Computed values

Q: What does PBEsol give for tetragonal Ga1 I4 Na3 (I4/mmm, #139) (-1.5% [110] uniaxial strain)?
A: The computed band gap is 1.80 eV.

Task: estimate the r2SCAN+rVV10 result for rhombohedral C1 Ge2 Si1 (R3̄m, #166) (pressurized to 1 GPa).
Answer: change in volume -1.063 %

Task: estimate the HSE06 result for tetragonal C2 Fe2 La1 (I4/mmm, #139).
Answer: computed band gap 0.00 eV

Task: estimate the HSE06 result for orthorhombic Fe7 Ni1 (Pmmm, #47).
Answer: longitudinal speed of sound in a polycrystal 5.309 km/s, transverse speed of sound in a polycrystal 2.691 km/s and elastic Debye temperature 389.9 K

Q: What does PBEsol give for VNb2TaSi4 (Pmmm) (at 12 GPa)?
A: The volume is 13.9 Å³/atom.

Q: What does r²SCAN give for hexagonal Co6 P4 Zr1 (P6̄m2, #187) (under biaxial strain of -1.2% in the (101̄0) plane)?
A: The volume is 11.1 Å³/atom.

Q: What does MN12-SX give for monoclinic ordered In₀.₂₅Al₀.₇₅P₀.₅Sb₀.₂₅As₀.₂₅ (Cm, #8)?
A: The computed smallest direct gap is 1.375 eV.

Task: estimate the PBEsol result for tetragonal Cu1 O2 Te1 Tl5 (P4/mmm, #123) (remark: without LO-TO splitting).
Answer: top optical phonon 609 cm-1

Task: estimate the r2SCAN+rVV10 result for monoclinic Al2 S3 Te2 (C2/m, #12) (with the lattice vectors of Ga₂Te₂S₃).
Answer: hole mass (harmonic mean over directions) 0.251 m_e

Task: estimate the LDA result for trigonal Hf1 S2 Se2 Ta1 (P3̄m1, #164).
Answer: density of states within about 0.2 eV of the Fermi level 0.393 states/eV per atom

Q: What does r²SCAN give for rhombohedral Al4 Rh2 Ru1 (R3m, #160)?
A: The volume is 14.4 Å³/atom.

Q: What does PBEsol give for orthorhombic Ca3 Ge1 O1 (Imma, #74) (+1% [100] uniaxial strain)?
A: The energy relative to the unstrained cell is 0.767 meV/atom and the uniaxial stress, positive in tension is 1.192 GPa.

Task: estimate the PBEsol+DMFT result for Mg2Mn2S3Te (R3m) (on the lattice of Mg2Hg2S3Te).
Answer: largest lasting moment of a d shell in the paramagnet 4.833 μB and largest instantaneous moment of a d shell 4.850 μB

Task: estimate the SevenNet-l3i5 (machine-learned potential) result for trigonal Mg6 S2 Se1 Te3 (P3m1, #156).
Answer: energy of formation -1.08 eV/atom

Task: estimate the PBEsol result for rhombohedral Bi2 P1 S1 (R3̄m, #166).
Answer: volume 24.2 Å³/atom

Task: estimate the PBEsol result for Ag9Cu3Sn4 (Pm).
Answer: energy of formation -0.01 eV/atom

Task: estimate the PBEsol result for orthorhombic ordered In₀.₇₅Al₀.₂₅P₀.₅Sb₀.₅ (Fmm2, #42).
Answer: volume 28.1 Å³/atom

Task: estimate the PBEsol result for tetragonal Cr2 Gd1 Ge2 (I4/mmm, #139).
Answer: bulk modulus 107 GPa

Q: What does PBEsol give for B2 TiCo (Pm-3m)?
A: The density of states within about 0.2 eV of the Fermi level is 1.115 states/eV per atom, the mean Fermi velocity is 3.164 10⁵ m/s, the spin polarisation near the Fermi level is 13.56 %, the shear modulus (Hill average) is 52.61 GPa, the Young's modulus (Hill average) is 143.6 GPa and the elastic constant C11 is 228.0 GPa.
As measured, TiCo (Pm-3m) has a shear modulus of 54 GPa, a Young's modulus of 143 GPa and a C11 of 203 GPa (rectangular parallelepiped resonance).

Task: estimate the r²SCAN result for tetragonal Co5 Fe1 Zn2 (I4/mmm, #139).
Answer: density of states within about 0.2 eV of the Fermi level 0.551 states/eV per atom, spin polarisation near the Fermi level -44.67 % and largest spin moment on one atom 2.891 μB

Q: What does WC give for YTaN2O (P4mm) (at 10 GPa)?
A: The mean electron mass is 0.20 m_e.

Task: estimate the PBEsol result for trigonal Ag1 F3 Na2 (P3̄m1, #164) (remark: without LO-TO splitting).
Answer: top optical phonon 364 cm-1

Task: estimate the SevenNet-l3i5 (machine-learned potential) result for cubic Mg7 Pd3 (Im3̄m, #229).
Answer: energy of formation -0.43 eV/atom

Q: What does r²SCAN give for orthorhombic Fe2 Mn1 Ni7 Pd2 (Pmm2, #25) (under biaxial strain of +3% in the (001) plane)?
A: The density of states within about 0.4 eV of the Fermi level is 0.586 states/eV per atom, the spin polarisation near the Fermi level is -52.10 % and the largest spin moment on one atom is 3.743 μB.

Task: estimate the PBEsol result for Ti2V3N5 (P-6m2).
Answer: density 6.022 g/cm³, mean distance to the nearest neighbour 2.058 Å, lattice constant a 2.770 Å, lattice constant c 13.22 Å and mean distance from the Ti site to its 6 nearest neighbours 2.113 Å

Q: What does HSE06+D3 give for triclinic C₁₆H₄Br₄N₄ (P1̄, #2) (under biaxial strain of +1.2% in the (100) plane)?
A: The longest distance from Br to its first shell of neighbours is 1.873 Å and the strain normal to the (100) plane is -1.643 %.

Task: estimate the r²SCAN result for orthorhombic LaLuO₃ (under biaxial strain of -1.2% in the (100) plane).
Answer: hole mass (harmonic mean over directions) 1.143 m_e, energy relative to the unstrained cell 3.708 meV/atom and mean in-plane stress, positive in tension -3.047 GPa

Q: What does PBEsol give for Ca2Ni4AgP3 (P-4m2) (remark: doubtful)?
A: The density of states within about 0.2 eV of the Fermi level is 0.500 states/eV per atom.

Task: estimate the TASK result for VSe (P63/mmc) (-2% biaxial strain in the (0001) plane) (remark: not the ground state).
Answer: density of states within about 0.2 eV of the Fermi level 0.254 states/eV per atom, mean Fermi velocity 1.644 10⁵ m/s, spin polarisation near the Fermi level 100 % and largest spin moment on one atom 2.782 μB

Q: What does HSE06 give for orthorhombic ordered Mg₀.₅Cd₀.₅Te (Amm2, #38)?
A: The volume is 35.2 Å³/atom.

Task: estimate the r2SCAN+D3(BJ) result for 2H-NbSe₂ (+3% [11̄00] uniaxial strain).
Answer: mean transverse strain -0.717 %

Q: What does HSE06 give for cubic Fe1 O6 Sr2 Zn1 (Fm3̄m, #225) (pressurized to 3 GPa)?
A: The net moment is 0.40 μB/atom.